Simulation summary

crystal	symmetry	case	theory	remark	ionisation energy [eV]	expt.
SnGe4SeTe4	R3m	(11-20) surface, 8.4 Å film	DFT (PBE)	-	4.6	-
phenacite-type Ge3N4	-	(0001) surface, 4.6 Å film	HSE06@PBE	-	6.9	-
TaNSe	P2_1/c	(001) surface, 11.2 Å film	r²SCAN+rVV10	-	5.8	-
GeSiN2O	Cm	(010) surface, 7.5 Å film	DFT (PBE)	-	6.5	-
KO3Cl	Pnma	(100) surface, 6.9 Å film	DFT (PBEsol)	-	6.6	-
Ga2PAs	C2/m	(100) surface, 13.1 Å film	PBEsol+D3(BJ)	-	4.6	-
In3GaSe4	-	2D form	r²SCAN+D3(BJ)	doubtful	6.3	-
AlN	-	(110) film, about 11 Å thick, with B for the outermost Al	r2SCAN meta-GGA	-	6.7	-
WSeTe	R3m	sheet, 2 layers	r²SCAN+rVV10	doubtful	5.5	-
wurtzite CdTe	-	(10-10) surface, 8.1 Å film	HSE06@PBE	-	5.8	CdTe (phase not stated): ionisation energy 5.78 eV (p-type, quoted as hole affinity)
2H beta-GaSe	-	2D form, 1 layer	HSE06@PBE	-	6.3	GaSe (P-6m2): ionisation energy 5.4 eV (ultraviolet photoemission in ultrahigh vacuum)
3R-MoSe2	-	2D form, 3 layers	PBE+D3(BJ)	doubtful	4.9	-